{"formula": "Mn₂CoSn", "sg": "F4̄3m, #216", "case": "pressure: 10 GPa", "xc": "GGA-PBEsol", "remark": "doubtful", "net spin moment [μB/atom]": 0.75, "experiment": "Mn2CoSn (F-43m) at ambient pressure: saturation moment per atom = 0.745 μB (polycrystal, 5 K, SQUID)"}
{"formula": "CoPt₂", "sg": "I4/mmm, #139", "xc": "LDA (VWN)", "net spin moment [μB/atom]": 0.84}
{"formula": "NiCl₂ (nickelous chloride)", "case": "freestanding sheet", "xc": "LDA", "net spin moment [μB/atom]": 0.67}
{"formula": "Mn₆NiBi₂", "sg": "P6̄2m, #189", "case": "-2% equibiaxial strain in (101̄0)", "xc": "GGA-PBEsol", "net spin moment [μB/atom]": 0.03}
{"formula": "Mn4FeRu3Ni4Ga4", "sg": "P-43m", "case": "-0.75% uniaxial strain along [111]", "xc": "GGA-PBEsol", "net spin moment [μB/atom]": 1.00}
{"formula": "Ta₃VS₆Se₂", "sg": "P3m1, #156", "xc": "LDA", "net spin moment [μB/atom]": 0.07}
{"formula": "CMn₂", "sg": "C2/m, #12", "case": "moments alternating up-down-up-down", "xc": "r²SCAN", "net spin moment [μB/atom]": 0.00}
{"formula": "Pd₂PtNi₉", "sg": "P4/mmm, #123", "xc": "r2SCAN+rVV10", "net spin moment [μB/atom]": 0.68}
{"formula": "CoNi3", "sg": "P4/nmm", "xc": "MS0", "net spin moment [μB/atom]": 1.00, "experiment": "Co0.25Ni0.75 (alloy, Fm-3m): saturation moment per atom = 0.89 μB"}
{"formula": "Na₂Li₂MoO₄", "sg": "C2/m, #12", "xc": "GGA-PBEsol", "net spin moment [μB/atom]": 0.22}
{"formula": "AuNiO2", "sg": "C2/c", "xc": "AM05", "net spin moment [μB/atom]": 0.18}
{"formula": "CsMnC₃N₃", "sg": "Fm3̄m, #225", "case": "uniaxial strain ε = -0.75% along [111]", "xc": "HSE06", "net spin moment [μB/atom]": 0.12}
{"formula": "InGaTi₅Sb₇", "sg": "R3m, #160", "xc": "TASK", "net spin moment [μB/atom]": 0.37}
{"formula": "Sc₄Fe₂O", "sg": "I4/mmm, #139", "xc": "HSE06", "net spin moment [μB/atom]": 0.24}
{"formula": "TaCo₆Al₅", "sg": "Cmmm, #65", "xc": "r²SCAN", "net spin moment [μB/atom]": 0.23}
{"formula": "Cs₂MoI₃Br₃", "sg": "P3̄m1, #164", "case": "+2% equibiaxial strain in (0001)", "xc": "HSE06", "net spin moment [μB/atom]": 0.22}